Computed values

| Compound | Symmetry | System | expt. | Functional | Remark | Result |
|---|---|---|---|---|---|---|
| ReSiB | Pnma | - | - | the learned potential PET-MAD (at r2SCAN's structures) | - | formation energy calculated with a machine-learned force field (MLFF) -0.339 eV per atom; ΔE vs. the mixture or the other trial (MLIP) 86 meV atom⁻¹; MLIP pressure at the DFT cell 0.8 GPa |
| Eu2SeF2 | P-3m1 | - | - | GGA-PBE | - | mean atomic volume 21.6 Å³ per atom |
| GdAu6Cd | Fm-3m | - | - | r²SCAN | - | ρ 15.71 g/cm³; ΔE vs. competing phases 128 meV atom⁻¹; cohesive energy E_c 3.51 eV per atom; DOS(E_F) 0.44 per eV per atom |
| UAs | Pm-3m | - | - | r²SCAN | the crystal is unstable | energy release (−ΔE) for reaction with water ice 3.95 eV per molecule |
| cotunnite-type SnCl2 | Pnma | - | density 3.951 g/cm³, cohesive energy 207.9 kcal/mol, or 3.005 eV per atom (atomization energy from thermochemical data) | r2SCAN+rVV10 | - | ρ 4.01 g/cm³; ΔE vs. competing phases -232 meV atom⁻¹; cohesive energy E_c 3.25 eV per atom |
| Mn5Si3-type Zr5Si3 | P63/mcm | - | - | GGA-PBEsol | - | magnetic moment 0.00 μB per atom |
| SiP2ON4 | Pbam | - | - | r²SCAN | - | modulus of rigidity (G) 154 GPa; modulus of elasticity in tension 373 GPa |
| NbRuSn | F-43m | - | - | r²SCAN | - | formation energy per atom -0.19 eV per atom |
| scheelite-type yttrium orthotantalate | - | - | - | r²SCAN | - | magnetic moment 0.00 μB per atom |
| Lu3BiO6 | R-3 | - | - | HSE | - | computed min. direct gap 3.80 eV |
| sodium manganese(III) oxide | I4_1/amd | - | NaMnO2 (C2/m): ordered moment 2.92 μB (for Mn) | r²SCAN | - | maximum local magnetic moment 3.25 μ_B; spontaneous magnetization 0.00 T; E(lowest non-FM order) − E(FM) -71 meV per magnetic atom |
| Rb2SnAs2S6 | P-3 | - | - | HSEsol | - | computed min. direct gap 2.11 eV; ρ 3.63 g/cm³; ΔE vs. competing phases -34 meV atom⁻¹ |
| ScMn6Ga2Ge4 | P6/mmm | - | - | GGA-PBE | - | maximum local magnetic moment 1.92 μ_B; magnitude of the spin polarisation P at the Fermi energy 31 %; E(lowest non-FM order) − E(FM) 23 meV per magnetic atom |
| Cs4BeP2 | C2/m | - | - | r2SCAN+rVV10 | - | formation energy per atom -0.49 eV per atom |
| Cs2Te5 | Cmcm | - | - | HSEsol | - | mean atomic volume 40.9 Å³ per atom |
| HgAu2S2 | P2_1 | - | - | r2SCAN+rVV10 | - | mean atomic volume 22.4 Å³ per atom |
| Cs2NaTaS4 | Cmc2_1 | - | - | HSE | - | computed bandgap energy 3.73 eV |
| Li3Mg8Si4 | Pm-3m | - | - | r²SCAN | - | ρ 1.97 g/cm³; ΔE vs. competing phases 152 meV atom⁻¹; cohesive energy E_c 2.53 eV per atom; DOS(E_F) 0.43 per eV per atom |
| Cu2MnSiS4 | Pmn21 | - | - | r²SCAN | - | mean atomic volume 18.4 Å³ per atom |
| Ra2FeTiO6 | R-3m | - | - | r²SCAN | - | mean atomic volume 14.0 Å³ per atom |
| Ti4TaC2N3 | R-3m | ion: Cu, by: interstitial, directions: 1 | - | a learned potential (on structures that it relaxed and DFT didn't) | - | migration energy of interstitial copper from a machine-learned potential 1.60 eV |
| Li9Sn2Si | Pm | - | - | r²SCAN | - | mean atomic volume 16.8 Å³ per atom |
| NaBaMnRuO6 | F-43m | - | - | r²SCAN | - | magnetic moment 0.01 μB per atom |
| Nb3CN2 | P-3m1 | - | - | GGA-PBE | - | ρ 8.03 g/cm³; ΔE vs. competing phases 111 meV atom⁻¹; cohesive energy E_c 7.40 eV per atom; DOS(E_F) 0.46 per eV per atom |